Experimentally, K2WO4 (C2/m) has a volume of 18.36 Å³/atom (diffraction).
Q: What does PBEsol give for K2WO4 in C2/m?
A: The mean atomic volume is 18.2 Å³ per atom.

Task: estimate the PBE+D3 result for In4AlP2As3 in I-4m2.
Answer: reciprocal of the direction-averaged inverse hole effective mass 0.090 m0

Task: estimate the PBEsol result for Ta2NbC3 in R32.
Answer: electronic DOS in a window of about ±0.4 eV centered on the Fermi energy 0.737 states/eV per atom, highest Γ-point phonon frequency of the simulation cell 527.6 cm⁻¹ and NbC–TaC mixing energy (P-6m2 endmembers as reference) -0.558 meV per atom

Q: What does LDA give for MnFeNi in P3m1?
A: The electronic DOS in a window of about ±0.2 eV centered on the Fermi energy is 1.332 states/eV per atom and the mean Fermi velocity ⟨vF⟩ is 2.751 10⁵ m/s.

Q: What does LDA give for neutral As_i in Al4AsP3 in P-43m (32-site supercell) (remark: doubtful: the moment doesn't fit the electron count, so bands are partly filled on this k-mesh)?
A: The M_tot per cell is 0.790 Bohr magnetons and the maximum local spin moment is 0.280 Bohr magnetons.

Task: estimate the PBE result for RhCo2 in Immm.
Answer: lattice parameter a 2.614 angstrom, b lattice parameter 3.596 angstrom, c 7.801 angstrom, volumetric mass density 10.00 g/cm^3, average nearest-neighbor distance ⟨dNN⟩ 2.552 angstrom and shortest interatomic distance 2.544 angstrom

Task: estimate the PBEsol result for Al4In4Sb7As in Fmm2.
Answer: volumetric mass density 5.011 g/cm^3, average nearest-neighbor distance ⟨dNN⟩ 2.659 angstrom, lattice parameter a 8.874 angstrom, b lattice parameter 17.78 angstrom, c 12.55 angstrom and average distance between In and its 4 nearest neighbours 2.782 angstrom

In the lab, AlN (P63mc) shows an ionisation energy of 9.5 eV (air-exposed epitaxial film, unchanged after sputter and anneal, synchrotron ARUPS).
Q: What does HSE06@PBE give for the (110) surface of AlN in F-43m (7.7 Å film)?
A: The ionization energy is 6.42 eV.